Calculated properties

- AlSb (aluminium antimonide): PBE formation energy per atom -0.18 eV/atom [measured: formation enthalpy -12.44 kcal/mol (sphalerite, 298 K, extrapolated from 800 K with constant ΔCp, solid-electrolyte emf)]
- Sc$_{6}$VTe$_{2}$ [P$\bar{6}$2m, No. 189]: r2SCAN formation energy per atom -0.62 eV/atom
- ordered AlAs$_{0.6}$Sb$_{0.4}$ [Cm, No. 8]: PBEsol+D3(BJ) formation energy per atom -0.22 eV/atom
- ScZrGa$_{2}$ [Pmmm, No. 47]: PBEsol formation energy per atom -0.59 eV/atom
- ZnSc$_{2}$O$_{4}$ spinel: PBE formation energy per atom -2.90 eV/atom
- TaPtAs$_{2}$Br$_{2}$ [Pm, No. 6], atomically thin sheet, 1 layer: optB88-vdW (remark: doubtful: it includes the strain energy of another functional's geometry) formation energy per atom -0.35 eV/atom
- ordered SnS$_{0.5}$Se$_{0.5}$ [P2$_{1}$/m, No. 11]: PET-OMAD-S (machine-learned potential) (remark: doubtful: it includes the strain energy of another functional's geometry) formation energy per atom -0.46 eV/atom
- TaV$_{2}$MoO$_{6}$ [R3, No. 146]: WC (remark: doubtful: it includes the strain energy of another functional's geometry) formation energy per atom -2.17 eV/atom
- ordered Al$_{0.625}$Ga$_{0.375}$P$_{0.875}$Sb$_{0.125}$ [Cm, No. 8]: PBE+D3(BJ) formation energy per atom -0.42 eV/atom
- K3AuO [Pm-3m]: PW91 formation energy per atom -0.79 eV/atom
- ordered In$_{0.5}$Ga$_{0.5}$S [R3m, No. 160]: LDA (remark: doubtful: it includes the strain energy of another functional's geometry) formation energy per atom -0.73 eV/atom
- YScInN$_{3}$ [Imm2, No. 44]: SevenNet-l3i5 (machine-learned potential) formation energy per atom -1.10 eV/atom
- Ga$_{5}$AlP$_{2}$As$_{4}$ [Pm, No. 6]: PBE (remark: doubtful: it includes the strain energy of another functional's geometry) formation energy per atom -0.38 eV/atom
- Sb$_{2}$SeSI$_{2}$ [Pmc2$_{1}$, No. 26]: PBE+D3(BJ) formation energy per atom -0.52 eV/atom
- SiSe$_{2}$ (silicon(IV) selenide) [P3$_{1}$21, No. 152]: PBE (remark: doubtful: it includes the strain energy of another functional's geometry) formation energy per atom -0.30 eV/atom [measured: SiSe2 (Ibam): formation enthalpy -180 kJ/mol (298 K, thermochemical tables)]
- SnSi$_{5}$ [P3m1, No. 156]: SCAN (remark: doubtful: it includes the strain energy of another functional's geometry) formation energy per atom 0.12 eV/atom
- Mg$_{3}$PSb [Cmme, No. 67]: r2SCAN (remark: doubtful: it includes the strain energy of another functional's geometry) formation energy per atom -0.48 eV/atom
- ZrS2 [P63/mmc], sheet, 1 layer: PBE+D3(BJ) formation energy per atom -1.41 eV/atom
- Hf$_{3}$NbN$_{4}$ [C2/m, No. 12]: rVV10 (remark: doubtful: it includes the strain energy of another functional's geometry) formation energy per atom -1.60 eV/atom
- TiN (titanium(III) nitride): RPBE (remark: doubtful: it includes the strain energy of another functional's geometry) formation energy per atom -1.76 eV/atom [measured: formation enthalpy -337.6 kJ/mol (osbornite, 298 K)]
- CdZnSiS$_{4}$ [Imma, No. 74]: RPBE+D3 formation energy per atom -0.56 eV/atom
- In$_{4}$Ga$_{2}$As$_{2}$PSb$_{3}$ [C2, No. 5]: rSCAN (remark: doubtful: it includes the strain energy of another functional's geometry) formation energy per atom -0.29 eV/atom
- CdCl₆PbSn [No. 149]: LDA formation energy per atom -1.19 eV/atom
- B$_{6}$P (boron subphosphide) [R$\bar{3}$m, No. 166]: PBE formation energy per atom -0.30 eV/atom [measured: formation enthalpy -0.19204 eV/atom (298 K, from white phosphorus; uncertainty up to 25 kcal/mol; assumed Debye temperature used, vapour equilibrium)]